Na substituting for Ca in Ca2SiCO6 (R32) (25% Na) was studied in PBE+D3(BJ), where its total spin magnetic moment of the cell equals 1 μB and its maximum atom-resolved spin moment equals 0.209 μB.
HfSi2 (Fddd) was studied in PBE, where its volume per atom equals 16.2 A^3/atom. When HfSi2 (Cmcm) is measured, the volume is 16.23 Å³/atom (diffraction).
the GaInAsSb (112̄0) surface (R3m, No. 160) (6.5-Å-thick slab) was studied in CHGNet 0.3.0 (machine-learned potential), where its specific surface energy equals 0.18 J m⁻².
W3MoS7Te (Cm) was studied in PET-OMAD-S+D3(BJ) (machine-learned potential) (remark: without LO-TO splitting), where its highest Γ-point phonon frequency equals 442 cm-1.
Sn3ZnO4 (Pmm2) was studied in r2SCAN+D3(BJ), where its formation energy from the elements equals -1.36 eV per atom.
the TiHf₂CN₂ (010) surface (Imm2, No. 44) (9.0-Å-thick slab) was studied in WC (remark: doubtful: it includes the strain energy of another functional's geometry), where its specific surface energy equals 1.76 J m⁻².
The (110) surface of TaZrCN (P4/mmm) (9.0 Å film) was studied in PBE (remark: doubtful: it includes the strain energy of another functional's geometry), where its specific surface energy equals 1.41 J m⁻².
Within rigid-ion Morse (force field), the ordered Sn₀.₅Si₀.₅O₂ (010) surface (Cmmm, No. 65) (13.0-Å-thick slab) is found to have a specific surface energy of 1.94 J m⁻².
Within PBEsol, a sheet of BiSbSTe₂ is found to have a calculated E_gap of 0.72 eV.
Within LDA, 3R-MoS2 (R3m) is found to have a calculated lowest direct bandgap of 1.698 eV.
A (010) film of Cu₂Ni (about 11 Å thick, with silver in place of the outermost copper) was studied in PBEsol, where its DOS within ~0.2 eV of EF equals 0.740 states/eV per atom and its spin polarization near the Fermi level equals -20.80 %.
Within PBEsol, a bismuth substitutional on niobium in NbHfCN (R3m, No. 160) (site fraction 1/7) is found to have a DOS within ~0.4 eV of EF of 0.302 states/eV per atom.
A tin substitutional on titanium in ordered Hf₀.₅Ti₀.₅S₂ (P3̄m1, No. 164) (site fraction 1/4) was studied in r2SCAN+D3(BJ), where its length of lattice vector a equals 3.564 Å, its c equals 11.54 Å, its mean dopant–neighbour distance over the 6 closest atoms equals 2.551 Å and its change in average atomic volume equals 2.359 %.
Si substituting for N in AlN (F-43m) (1 in 27) was studied in PBE, where its length of lattice vector a equals 4.453 Å, its mean dopant–neighbour distance over the 4 closest atoms equals 2.233 Å and its change in average atomic volume equals 3.409 %.
Within PBEsol, the CaBa₂B₂O₆ (100) surface (C2/m, No. 12) (8.4-Å-thick slab) is found to have an average distance from each atom to its closest neighbor of 1.712 Å, a geometric slab thickness excluding atomic radii of 8.035 Å and a min. internuclear distance of 1.354 Å.
ordered In₀.₇₅Ga₀.₂₅Sb (P4̄3m, No. 215) was studied in PBEsol, where its mass per unit volume equals 5.660 g cm⁻³, its average distance from each atom to its closest neighbor equals 2.730 Å, its length of lattice vector a equals 6.418 Å and its average distance between Sb and its 4 nearest neighbours equals 2.780 Å.